Simulation summary

As measured, CuIn0.5Ga0.5SeS (alloy, I-42d) has a band gap of 1.56 eV (nanostructure, 295 K, optical absorption). At the DFT (r2SCAN) level, ordered CuIn0.5Ga0.5SeS (Fmm2, orthorhombic) (-0.75% uniaxial strain along [010]) shows a computed Eg of 0.40 eV.
At the DFT (r2SCAN) level, GaScGe2O7 (C2, monoclinic) shows a computed Eg of 4.23 eV.
At the vdW-DF-cx level, CaAgSb (F-43m, cubic) shows a computed Eg of 0.20 eV.
At the DFT (LDA) level, V6RhSi (Pm-3, cubic) shows a computed Eg of 0.00 eV.